| Compound | Symmetry | Case | measured | Method | Cell volume per atom [Å3/atom] |
|---|---|---|---|---|---|
| CrMo3N4 | P63mc | at 5 GPa | - | PET-OMAD-S (machine-learned potential) | 9 |
| SnSi7 | R3 | - | - | PET-OMat-S (machine-learned potential) | 20 |
| tetragonal mercury indium sulfide (HgIn2S4) | I-4, no. 82 | at 2 GPa | HgIn2S4 (Fd-3m) at ambient pressure: volume 22.57 Å³/atom (diffraction) | DFT (PBEsol) | 24 |
| Mo2S2SeTe | P3m1 | -1.5% biaxial strain in the (0001) plane | - | PBE+D3(BJ) | 19 |
| monoclinic Ta6CN2 | C2/m, no. 12 | -2.4% biaxial strain in the (001) plane | - | r2SCAN meta-GGA | 13 |
| trigonal LuYO3 | P3m1, no. 156 | -2% biaxial strain in the (0001) plane | - | r2SCAN meta-GGA | 13 |
| tetragonal Al4La | I4/mmm, no. 139 | - | - | PET-OMat-S (machine-learned potential) | 21 |
| Al5PAs4 | R3m | -0.5% biaxial strain in the (0001) plane | - | PET-OMat-S (machine-learned potential) | 23 |
| InNbS4 | R-3m | at 10 GPa | - | DFT-LDA | 18 |
| rhombohedral AlInPAs | R3m, no. 160 | - | - | GFN1-xTB (tight binding) | 24 |
| monoclinic Sr2CP2Cl2 | C2/m, no. 12 | -2% biaxial strain in the (001) plane | - | DFT (PBE) | 27 |
| rhombohedral HgGeSbBi | R3m, no. 160 | - | - | PET-OMAD-S (machine-learned potential) | 33 |
| trigonal Sn3Cu2AuNi6 | P-3m1, no. 164 | - | - | MACE-MPA-0 (machine-learned potential) | 14 |
| monoclinic GeSe2O6 | P2_1/c, no. 14 | - | - | r2SCAN meta-GGA | 14 |
| Ta2NbWO8 | P-1 | - | - | PET-MAD-S 1.6 (machine-learned potential) | 12 |
| SnSi5C6 | P3m1 | -0.8% biaxial strain in the (0001) plane | - | GFN1-xTB (tight binding) | 11 |
| orthorhombic MoNbC2 | Pmm2, no. 25 | - | - | DFT-LDA | 11 |
| cubic scandium nitride | - | - | volume 10.94 Å³/atom (diffraction) | r2SCAN meta-GGA | 11 |
| tetragonal magnesium metastannate (MgSnO3) | I4/mcm, no. 140 | - | - | DFT (PBE) | 12 |
| cubic Au2RbK | Fm-3m, no. 225 | - | - | r2SCAN meta-GGA | 32 |
| monoclinic Bi2Sb | C2/m, no. 12 | -1% uniaxial strain along [001] | - | DFT (PBEsol) | 33 |
| hexagonal Pt6RhIr | P-6m2, no. 187 | -2.4% biaxial strain in the (0001) plane | - | DFT (PBEsol) | 14 |
| monoclinic Sn2ZnNa6 | C2/m, no. 12 | -0.8% biaxial strain in the (010) plane | unstrained Sn2ZnNa6 (C2/m): volume 28.26 Å³/atom (293 K, diffraction) | PET-OMat-S (machine-learned potential) | 29 |
| wurtzite cadmium selenide | - | - | volume 28.05 Å³/atom (diffraction) | DFT (PBEsol) | 28 |